Simulation summary

Within PBE, Mg2AsBr (space group R3m) (at 6 GPa) is found to have a lowest optical phonon at the zone centre (negative if imaginary) of 51.48 cm⁻¹.

Within PBEsol, zinc-blende CdTe (space group F-43m) (+3% biaxial strain in the (111) plane, other dimensions held) is found to have a mean distance to the nearest neighbour of 2.840 Å, a shortest distance from Te to its first shell of neighbours of 2.840 Å and a longest distance from Te to its first shell of neighbours of 2.864 Å.

Within PBEsol, HfZr2Nb2N5 (space group Cm) (-1.5% uniaxial strain along [010]) is found to have a density of states within about 0.2 eV of the Fermi level of 0.325 states/eV per atom and a uniaxial stress, positive in tension of -6.038 GPa.

Sn₃Se₄Te₂ (space group C2/m, No. 12) (at 1.5 gigapascals) was studied in r²SCAN, where its computed smallest direct gap equals 0.594 eV.

Within PBE+D3(BJ), Zn₃SSeTe (space group P3m1, No. 156) ((0001) plane strained biaxially by +1.5%) is found to have a computed smallest direct gap of 0.481 eV.

CrFeCuIn (space group P4mm, No. 99) (at 4 gigapascals) was studied in SevenNet-l3i5 (machine-learned potential) (remark: not the ground state), where its volume equals 14 Å³/atom.

Ta₄CN₃ (space group R-3m, No. 166) was studied in PBEsol, where its lattice constant a equals 3.113 Å, its lattice constant c equals 30.48 Å, its density equals 15.14 g/cm³, its mean distance to the nearest neighbour equals 2.178 Å, its shortest distance from N to its first shell of neighbours equals 2.167 Å and its longest distance from N to its first shell of neighbours equals 2.262 Å.

Within GLLB-SC, ordered ZnS₀.₅Se₀.₅ (space group Ima2, No. 46) is found to have a computed band gap of 2.6 eV.

Experimentally, Bi (R-3m) has a volume of 35.38 Å³/atom (diffraction). elemental bismuth-V was studied in AM05, where its volume equals 30 Å³/atom.

Si6C4SnGe (space group P1) (+1% biaxial strain in the (001) plane) was studied in r²SCAN (remark: doubtful), where its energy relative to the unstrained cell equals 2.202 meV/atom.

Within SevenNet-l3i5 (machine-learned potential), PtPd₂ (space group P-3m1, No. 164) is found to have a volume of 16 Å³/atom.

Within HSE06, Sn₂HfTiO₆ (space group Amm2, No. 38) is found to have a computed band gap of 3.0 eV.

Cd₂AsI (space group R3m, No. 160) was studied in optB88-vdW, where its lowest optical phonon at the zone centre (negative if imaginary) equals 33.51 cm⁻¹.

antiperovskite La₃InC was studied in PET-MAD-S 1.6 (machine-learned potential), where its bulk modulus equals 70 GPa.

Within PET-MAD-S 1.6 (machine-learned potential), Cu₃BiPAs₂ (space group P-6m2, No. 187) is found to have a lowest optical phonon at the zone centre (negative if imaginary) of -120.6 cm⁻¹.

Measurements on ZnSe (F-43m) find a volume of 22.76 Å³/atom (diffraction). zinc(II) selenide (space group P6₃/mmc, No. 194) was studied in PET-OMat-S (machine-learned potential), where its volume equals 20 Å³/atom.

Within r2SCAN+rVV10, Nb₂VRe (space group P2/m, No. 10) is found to have a density of states within about 0.2 eV of the Fermi level of 0.736 states/eV per atom and a mean Fermi velocity of 5.168 10⁵ m/s.

Within r2SCAN+SOC, NiAs-type MoN (space group P63/mmc) is found to have a density of states within about 0.2 eV of the Fermi level of 0.837 states/eV per atom and a mean Fermi velocity of 3.473 10⁵ m/s.

CaHfMn₄Si₄ (space group C2/m, No. 12) was studied in PET-OMat-S (machine-learned potential), where its bulk modulus equals 134 GPa.

Within PET-OMat-S (machine-learned potential), TiNbCrN3 (space group P-3m1) (P-3m1 order with 33% unlike pairs) is found to have a bulk modulus of 257 GPa.

SrMn₃Pt₄O₁₂ (space group Im-3, No. 204) was studied in PBE+U, where its lattice constant a equals 7.761 Å.

Within SCAN, Ga₂NP (space group R3m, No. 160) is found to have a density of states within about 0.2 eV of the Fermi level of 0.063 states/eV per atom.

Within MACE-MPA-0 (machine-learned potential), CoNi₃Si₄ (space group Pm, No. 6) (+4.5% shear deformation between [100] and [010]) is found to have an energy relative to the unstrained cell of 9.773 meV/atom and a shear stress of 5.807 GPa.

NbW₂MoSe₈ (space group Pmm2, No. 25) was studied in GFN1-xTB (tight binding), where its density of states within about 0.4 eV of the Fermi level equals 0.301 states/eV per atom.

In experiments on LaOF (P4/nmm), the volume is 16.32 Å³/atom (diffraction). tetragonal lanthanum oxide fluoride (space group P4/nmm, No. 129) was studied in LAK, where its volume equals 16 Å³/atom.

Experiment gives InAs (F-43m) a volume of 27.79 Å³/atom (diffraction). Within r2SCAN+D4, indium(III) arsenide is found to have a volume of 28 Å³/atom.

Li3Mn4FeO8 (space group P-1) was studied in r²SCAN, where its largest spin moment on one atom equals 4.280 μB.

rock-salt GeC (space group Fm-3m) (+3% biaxial strain in the (001) plane) was studied in GFN1-xTB (tight binding), where its density of states within about 0.2 eV of the Fermi level equals 0.502 states/eV per atom, its mean Fermi velocity equals 5.536 10⁵ m/s, its energy relative to the unstrained cell equals 17.61 meV/atom and its mean in-plane stress, positive in tension equals 8.891 GPa.

Within PBEsol, Sn5SSe4 (space group R-3m) (on the lattice of Ge5SSe4) is found to have a computed band gap of 0.0 eV.

Ba₂SrTi₃O₉ (space group Cmmm, No. 65) was studied in PBEsol, where its volume equals 12 Å³/atom.

A 2D form of ordered GeS₀.₅Se₀.₅ was studied in AM05, where its ionization potential equals 4.7 eV.

Within PBEsol, BiGaN₂ (space group P3m1, No. 156) is found to have a density of 8.094 g/cm³, a mean distance to the nearest neighbour of 2.055 Å, a lattice constant a of 3.333 Å, a lattice constant c of 6.542 Å and a mean distance from the Bi site to its 4 nearest neighbours of 2.424 Å.